First-principles data

Calculations on Si6C5Ge in P1 with DFT-PBEsol yield a unit cell dimension a of 3.146 Å, a lattice parameter b of 5.280 Å and a cell length c of 8.608 Å.
With DFT-PBE, we obtain for a P-on-Si substitution (site 3 of 3) in 6H-SiC (P doping level: 16.7%) a unit cell dimension a of 3.099 Å, a cell length c of 14.99 Å, a mean distance between the dopant and its 4 nearest neighbours of 1.855 Å and a volume change per atom of -1.053 %.
With DFT-PBEsol, we obtain for a titanium dopant on an aluminum site (TiAl) in InGaAl2O6 in P-3m1 (1-in-8 replacement) a unit cell dimension a of 3.187 Å, a cell length c of 11.88 Å, a mean distance between the dopant and its 5 nearest neighbours of 1.926 Å and a volume change per atom of 1.854 %.
Calculations on an Al-on-Si substitution (site 3 of 3) in TaSiC$_2$ in P3m1, no. 156 (1 out of 9) with DFT (LDA) yield a unit cell dimension a of 3.202 Å, a cell length c of 16.33 Å, a mean distance between the dopant and its 4 nearest neighbours of 2.030 Å and a volume change per atom of 0.905 %.
Calculations on Ti$_2$Mo$_5$ in Fmmm, no. 69 with DFT-PBEsol yield a unit cell dimension a of 3.124 Å, a lattice parameter b of 4.507 Å and a cell length c of 30.55 Å.
With DFT-PBE, we obtain for a Bi-on-Zr substitution in cubic BaZrO$_3$ in Pm-3m, no. 221 (1 out of 8) a unit cell dimension a of 4.252 Å, a mean distance between the dopant and its 6 nearest neighbours of 2.221 Å and a volume change per atom of 1.495 %.
Calculations on ordered Ge$_{0.125}$Si$_{0.875}$ in Pm, no. 6 with DFT-PBEsol yield a unit cell dimension a of 7.742 Å, a lattice parameter b of 3.872 Å, a cell length c of 10.91 Å and a conventional unit-cell parameter β of 90.00 deg.
Calculations on MgZn$_2$O$_3$ in Cm, no. 8 with DFT-PBEsol yield a unit cell dimension a of 16.74 Å, a lattice parameter b of 3.235 Å, a cell length c of 5.565 Å, a ρ of 4.743 g/cm^3, a mean nearest-neighbor separation of 1.969 Å and a conventional unit-cell parameter β of 109.3 deg.
With DFT-r2SCAN, we obtain for a Pd-on-Ni substitution in YNiC$_2$ in Amm2, no. 38 (1 out of 8) a unit cell dimension a of 3.602 Å, a lattice parameter b of 4.521 Å, a cell length c of 6.058 Å, a mean distance between the dopant and its 4 nearest neighbours of 2.076 Å and a volume change per atom of 1.746 %.
Calculations on Sr2TiNbO6 in I4/m with DFT-PBE yield a unit cell dimension a of 5.642 Å, a cell length c of 8.028 Å, a ρ of 5.355 g/cm^3, a mean nearest-neighbor separation of 2.136 Å and a shortest interatomic distance of 1.996 Å.
With DFT-PBEsol, we obtain for MnRh$_2$Ti in Fm-3m, no. 225 a unit cell dimension a of 6.062 Å.
Calculations on an In-on-Sn substitution in SnMoS$_4$ in P-6m2, no. 187 (1 out of 4) with PBE+D3(BJ) yield a unit cell dimension a of 3.355 Å, a cell length c of 11.95 Å, a mean distance between the dopant and its 6 nearest neighbours of 2.571 Å and a volume change per atom of 0.001 %.
Calculations on Al substituting for Si in beta-Si3N4 in P63/m (1 in 12) with DFT-PBEsol yield a unit cell dimension a of 7.670 Å, a cell length c of 2.925 Å, a mean distance between the dopant and its 4 nearest neighbours of 1.833 Å and a volume change per atom of 1.606 %.
With DFT-PBE, we obtain for a Pb-on-Sn substitution in ordered Sn$_{0.5}$Si$_{0.5}$C in I-42d, no. 122 (1 out of 8) a unit cell dimension a of 4.759 Å, a cell length c of 9.333 Å, a mean distance between the dopant and its 4 nearest neighbours of 2.262 Å and a volume change per atom of 0.800 %.
With r²SCAN+D3(BJ), we obtain for MoSSe in Pnma, no. 62 a unit cell dimension a of 12.82 Å, a lattice parameter b of 3.233 Å and a cell length c of 5.591 Å.
Calculations on ScInGa$_2$O$_6$ in P-3m1, no. 164 with DFT-PBE yield a unit cell dimension a of 3.346 Å and a cell length c of 12.01 Å.
With DFT-PBEsol, we obtain for a Cr-on-Mn substitution (site 1 of 2) in Mn$_2$Pt$_2$SnSb in R3m, no. 160 (Cr doping level: 12.5%) a unit cell dimension a of 4.325 Å, a cell length c of 21.21 Å, a mean distance between the dopant and its 4 nearest neighbours of 2.654 Å and a volume change per atom of -0.059 %.
Calculations on ordered ZnSe$_{0.5}$Te$_{0.5}$ in P2, no. 3 with DFT-PBEsol yield a unit cell dimension a of 7.112 Å, a lattice parameter b of 4.107 Å and a cell length c of 9.272 Å.
With DFT-PBE, we obtain for zinc-blende MgO (remark: doubtful) a unit cell dimension a of 4.612 Å.
With DFT-PBE, we obtain for PVO$_4$ in I-4, no. 82 a unit cell dimension a of 5.234 Å, a cell length c of 7.631 Å, a ρ of 2.318 g/cm^3, a mean nearest-neighbor separation of 1.609 Å and a shortest interatomic distance of 1.552 Å.
Calculations on Pt$_3$PdGeSi$_3$ in Pm, no. 6 with DFT-PBEsol yield a unit cell dimension a of 5.600 Å, a lattice parameter b of 3.606 Å and a cell length c of 5.992 Å.
Calculations on a Bi-on-Sn substitution in ordered Sn$_{0.25}$Si$_{0.75}$ in P-4m2, no. 115 (1 out of 8) with DFT-r2SCAN yield a unit cell dimension a of 4.028 Å, a cell length c of 5.789 Å, a mean distance between the dopant and its 4 nearest neighbours of 2.674 Å and a volume change per atom of 0.420 %.
Calculations on MgZr2O5 in Cmcm with DFT-PBEsol yield a unit cell dimension a of 3.955 Å, a lattice parameter b of 10.33 Å, a cell length c of 10.42 Å, a ρ of 4.474 g/cm^3, a mean nearest-neighbor separation of 2.017 Å and a shortest interatomic distance of 1.968 Å.
With DFT-PBEsol, we obtain for Co$_3$Al$_4$ in C2/m, no. 12 a unit cell dimension a of 11.07 Å, a lattice parameter b of 3.865 Å, a cell length c of 4.783 Å, a ρ of 4.908 g/cm^3, a mean nearest-neighbor separation of 2.375 Å and a conventional unit-cell parameter β of 109.7 deg.
With DFT-PBE, we obtain for Mo$_2$SbS$_2$ in P2$_1$/m, no. 11 a unit cell dimension a of 6.597 Å, a lattice parameter b of 3.196 Å, a cell length c of 9.511 Å, a ρ of 6.510 g/cm^3, a mean nearest-neighbor separation of 2.466 Å and a conventional unit-cell parameter β of 106.1 deg. As measured, it has a = 6.509, b = 3.182, c = 9.355 Å (powder X-ray diffraction, on the paper's own axes).
Calculations on a Ta-on-Ti substitution (site 2 of 2) in Ti$_3$VSi$_8$ in C222, no. 21 (1 out of 6) with DFT-PBEsol yield a unit cell dimension a of 8.130 Å, a lattice parameter b of 8.473 Å, a cell length c of 4.725 Å, a mean distance between the dopant and its 10 nearest neighbours of 2.682 Å and a volume change per atom of 0.490 %.
With DFT-PBE, we obtain for MgCdZn2O4 in Pm a unit cell dimension a of 5.402 Å, a lattice parameter b of 3.360 Å and a cell length c of 5.903 Å.
Calculations on a P-on-S substitution (site 2 of 2) in 4H-SnS$_2$ in P6$_3$mc, no. 186 (1 out of 16) with PBE+D3(BJ) yield a unit cell dimension a of 3.698 Å, a cell length c of 11.17 Å, a mean distance between the dopant and its 3 nearest neighbours of 2.589 Å and a volume change per atom of -2.411 %.
Calculations on Bi substituting for Ti (site 1 of 2) in ZrTi4N5 in Immm (25% Bi) with DFT-PBE yield a unit cell dimension a of 3.144 Å, a lattice parameter b of 4.532 Å, a cell length c of 16.32 Å, a mean distance between the dopant and its 6 nearest neighbours of 2.401 Å and a volume change per atom of 14.48 %.
Calculations on a Zn-on-In substitution in ordered InSb$_{0.5}$As$_{0.5}$ in P-4m2, no. 115 (Zn doping level: 25%) with DFT-r2SCAN yield a unit cell dimension a of 4.312 Å, a cell length c of 6.409 Å, a mean distance between the dopant and its 4 nearest neighbours of 2.554 Å and a volume change per atom of -6.333 %.
Calculations on HfMoP in P-62m with DFT-PBEsol yield a unit cell dimension a of 6.858 Å, a cell length c of 3.378 Å, a ρ of 11.06 g/cm^3, a mean nearest-neighbor separation of 2.550 Å and a shortest interatomic distance of 2.422 Å.
Calculations on TiGeSi in F222, no. 22 with DFT-r2SCAN yield a unit cell dimension a of 4.902 Å, a lattice parameter b of 8.434 Å, a cell length c of 8.641 Å, a ρ of 5.525 g/cm^3, a mean nearest-neighbor separation of 2.578 Å and a mean separation ⟨d⟩ between titanium and its 10 closest neighbors of 2.727 Å.